DFT results

1. GaP (R-3m, No. 166): MACE-MPA-0 (machine-learned potential) average volume per atom 20.6 Å3/atom; vs experiment: GaP (F-43m): volume = 20.24 Å³/atom (diffraction)
2. FePd6Au (P4/mmm, No. 123), +0.5% biaxial strain in the (110) plane: GGA-PBE unit-cell edge length a 3.951 Å, lattice parameter c 7.881 Å, mass per unit volume 12.03 g/cc, average nearest-neighbour interatomic distance 2.738 Å, min. Pd–1NN distance 2.723 Å, largest Pd–ligand distance in the first coordination shell 2.859 Å
3. Sc4GeO8 (C2/m, No. 12): MACE-MPA-0 (machine-learned potential) Voigt–Reuss–Hill shear modulus 52.91 GPa, Hill-averaged Young's modulus 137.7 GPa, Poisson's ratio (Voigt–Reuss–Hill average) 0.301, speed of sound (longitudinal, polycrystalline) 6.869 km/s, vt (polycrystal) 3.663 km/s, Debye temperature ΘD from the average sound velocity 527.5 K
4. Ca3FeO4F (I4/mcm): r²SCAN largest single-site spin moment (m_max) 3.920 μ_B
5. Ga4AlN2Sb3 (R3m, No. 160): PET-OMat-S (machine-learned potential) (remark: without LO-TO splitting) highest Γ-point phonon frequency 552 cm-1
6. Th2CoN3 (Immm, No. 71): MACE-MPA-0 (machine-learned potential) E_f -1.32 eV per atom
7. VSiCSn (P3m1, No. 156): rev-vdW-DF2 density of electronic states g(E) within roughly 0.2 eV on either side of the Fermi level 0.556 states/eV per atom, average electron speed at the Fermi level 2.427 10⁵ m/s, spin polarisation of the electronic states near the Fermi level 45.06 %, largest single-site spin moment (m_max) 2.297 μ_B
8. AlCl3, 2D sheet: PBE0@PBE ionization potential (IP) 9.29 eV
9. HfSi (Pnma, No. 62), on the lattice of TiSi: GGA-PBE density of electronic states g(E) within roughly 0.4 eV on either side of the Fermi level 0.223 states/eV per atom
10. TiSi2O6 (C2, No. 5), on the lattice of SnSi2O6: GGA-PBE theoretical smallest direct gap 4.339 eV
11. gamma-Co2SiO4, -1.5% biaxial strain in the (001) plane: SevenNet-l3i5 (machine-learned potential) average volume per atom 9.9 Å3/atom; vs experiment: unstrained Co2SiO4 (Pnma): volume = 10.51 Å³/atom (55 K, diffraction)
12. CuAlO2 (R-3m, No. 166), on the lattice of CuCrO2: GGA-PBE average nearest-neighbour interatomic distance 1.926 Å, average Al-site bond length (6 nearest neighbors) 1.984 Å